Computed values

At the rev-vdW-DF2 level, Ga2TeSe [P3m1] shows a volume of 28 A^3/atom.

At the GGA-PBEsol level, YMoW<sub>3</sub>Cu<sub>3</sub>O<sub>12</sub> [#148] shows a volume of 11 A^3/atom.

According to HSE, AlIn<sub>2</sub>Sb<sub>3</sub> [#44] has a volume of 26 A^3/atom.

At the GGA-PBEsol level, La<sub>6</sub>AuAg<sub>2</sub> [#164] shows a volume of 29 A^3/atom.

Measurements on TaNi2Ga (Fm-3m) find a volume of 13.05 Å³/atom (diffraction). According to SevenNet-l3i5 (machine-learned potential), Heusler TaNi<sub>2</sub>Ga has a volume of 13 A^3/atom.

At the r²SCAN level, Ni6GeTe2 [I4mm] shows a volume of 14 A^3/atom.

According to GGA-PBEsol, Li<sub>6</sub>P<sub>2</sub>Te<sub>7</sub>Se [#6] has a volume of 28 A^3/atom.

According to MACE-MPA-0+D3(BJ) (machine-learned potential), SrOs<sub>2</sub>O<sub>6</sub> [#162] has a volume of 14 A^3/atom.

According to MACE-MPA-0 (machine-learned potential), W<sub>2</sub>Mo<sub>4</sub>NbCrC<sub>8</sub> [#8] has a volume of 10 A^3/atom.

According to PET-OMAD-S (machine-learned potential), SrAu<sub>2</sub>Ga [#194] has a volume of 23 A^3/atom.

At the GGA-PBEsol level, TiCuAgF<sub>8</sub> [#156] (remark: doubtful) shows a volume of 13 A^3/atom.

At the r2SCAN+SOC level, Sr<sub>3</sub>Mg<sub>2</sub> [#123] shows a volume of 41 A^3/atom.

When AuGa2 (Fm-3m) is measured, the volume is 18.57 Å³/atom (diffraction). According to PET-MAD-S 1.6 (machine-learned potential), fluorite-type AuGa<sub>2</sub> has a volume of 19 A^3/atom.

At the r²SCAN level, Ti2Cr2C3 [C2/m] shows a volume of 10 A^3/atom.

At the rev-vdW-DF2 level, BiSeBr [#186] shows a volume of 32 A^3/atom.

According to PET-OMat-S+D3(BJ) (machine-learned potential), ZrBrCl [#160] has a volume of 23 A^3/atom.

According to HSE, Ti2RuPtBi2 [I-42d] has a volume of 20 A^3/atom.

According to HSE, Ga<sub>2</sub>SiSe [#122] has a volume of 23 A^3/atom.

According to r²SCAN, Zr<sub>4</sub>TiAl<sub>3</sub> [#69] has a volume of 20 A^3/atom.

At the GGA-PBEsol level, Tl<sub>2</sub>HfCl<sub>4</sub>IBr [#8] shows a volume of 30 A^3/atom.

According to r²SCAN, K<sub>2</sub>Li<sub>2</sub>TiS<sub>4</sub> [#1] has a volume of 24 A^3/atom.

According to GGA-PBEsol, TiTa<sub>2</sub>Nb<sub>2</sub>C<sub>4</sub> [#8] has a volume of 12 A^3/atom.

At the r²SCAN level, Mn2Fe3Co6Ge [Immm] shows a volume of 12 A^3/atom.

According to MACE-MPA-0 (machine-learned potential), Rh<sub>3</sub>CuGa<sub>4</sub> [#123] has a volume of 14 A^3/atom.

At the SevenNet-l3i5 (machine-learned potential) level, CaZrNb<sub>2</sub>O<sub>8</sub> [#119] shows a volume of 14 A^3/atom.

According to GGA-PBEsol, AgAu3Ga4O8 [R-3m] has a volume of 12 A^3/atom.

According to r²SCAN, Ca<sub>5</sub>N<sub>2</sub>S<sub>2</sub> [#12] has a volume of 21 A^3/atom.

At the r²SCAN level, MgCuAgTiS4 [I-4] shows a volume of 21 A^3/atom.

According to r²SCAN, Ba<sub>2</sub>Sr<sub>2</sub>Bi<sub>2</sub>S [#139] has a volume of 40 A^3/atom.

According to r²SCAN, Zr<sub>3</sub>Ti<sub>2</sub>Ag [#123] has a volume of 20 A^3/atom.

According to r²SCAN, La2Ni2Au [Cmmm] has a volume of 21 A^3/atom.

As measured, K3Bi (P63/mmc) has a volume of 45.17 Å³/atom (diffraction). At the r²SCAN level, hexagonal K<sub>3</sub>Bi [#194] shows a volume of 45 A^3/atom.